DFT results

At the DFT-r2SCAN level, IrSe2 [C2/m] shows a formation enthalpy of -0.40 eV/atom.
At the DFT-PBEsol level, trigonal InAlAsSb [No. 156] (remark: doubtful: it includes the strain energy of another functional's geometry) shows a formation enthalpy of -0.12 eV/atom.
According to DFT-r2SCAN, orthorhombic HfZr2TiS8 [No. 21] (remark: doubtful: it includes the strain energy of another functional's geometry) has a formation enthalpy of -1.59 eV/atom.
At the DFT (LDA) level, TaVP2 [C2] (remark: doubtful: it includes the strain energy of another functional's geometry) shows a formation enthalpy of -0.96 eV/atom.
According to DFT (LDA), Heusler VMn2Al (remark: doubtful: it includes the strain energy of another functional's geometry) has a formation enthalpy of -0.28 eV/atom.
At the LAK level, monoclinic Sn3SiO8 [No. 5] (remark: doubtful: it includes the strain energy of another functional's geometry) shows a formation enthalpy of -1.92 eV/atom.
At the LAK level, orthorhombic Re2MoO9 [No. 65] (remark: doubtful: it includes the strain energy of another functional's geometry) shows a formation enthalpy of -1.84 eV/atom.
At the PET-OMat-S+D3(BJ) (machine-learned potential) level, an ultrathin sheet of rhombohedral Hf3S5Se [No. 146] (1 ML) shows a formation enthalpy of -1.55 eV/atom.
Experiment gives TiSi (Pnma) a formation enthalpy of -145 kJ/mol, or -0.752 eV/atom (direct reaction calorimetry). At the WC level, TiSi [Cmmm] shows a formation enthalpy of -0.60 eV/atom.
According to PET-OMat-S (machine-learned potential), ScCoTe [F-43m] has a formation enthalpy of -0.79 eV/atom.
According to DFT-PBE, monoclinic GaAlSbP [No. 8] (remark: doubtful: it includes the strain energy of another functional's geometry) has a formation enthalpy of -0.28 eV/atom.
At the PBE+D3(BJ) level, triclinic Ge2SiCN4O2 [No. 1] shows a formation enthalpy of -0.63 eV/atom.
According to DFT-PBE, orthorhombic FeNiB2 [No. 26] has a formation enthalpy of -0.33 eV/atom.
According to r2SCAN+D3(BJ), hexagonal In2SbI [No. 186] has a formation enthalpy of -0.23 eV/atom.
According to vdW-DF-C09, monoclinic SiSn [No. 8] has a formation enthalpy of 0.13 eV/atom.
At the PET-OMat-S+D3(BJ) (machine-learned potential) level, Li3AlGa2S6 [C2] shows a formation enthalpy of -1.02 eV/atom.
At the LAK level, monoclinic In3AlO6 [No. 8] (remark: doubtful: it includes the strain energy of another functional's geometry) shows a formation enthalpy of -2.19 eV/atom.
When Cs2SiF6 (Fm-3m) is measured, the formation enthalpy is -2801 kJ/mol (298 K). According to PET-MAD-S 1.6 (machine-learned potential), cubic Cs2SiF6 [No. 225] has a formation enthalpy of -3.45 eV/atom.
According to WC, monoclinic Al6As4SbP [No. 8] has a formation enthalpy of -0.42 eV/atom.
At the MS2 level, trigonal TaPbSeS [No. 157] (remark: doubtful: it includes the strain energy of another functional's geometry) shows a formation enthalpy of -0.78 eV/atom.
At the DFT (LDA) level, triclinic Mg3ZnSe3Te [No. 1] shows a formation enthalpy of -0.99 eV/atom.
At the DFT-PBEsol level, orthorhombic HfSc2N3 [No. 71] shows a formation enthalpy of -2.14 eV/atom.
According to PET-OMat-S (machine-learned potential), AuAg3 [R-3m] has a formation enthalpy of -0.03 eV/atom.
At the PET-OMAD-S (machine-learned potential) level, rhombohedral TiNbC2 [No. 166] shows a formation enthalpy of -0.82 eV/atom.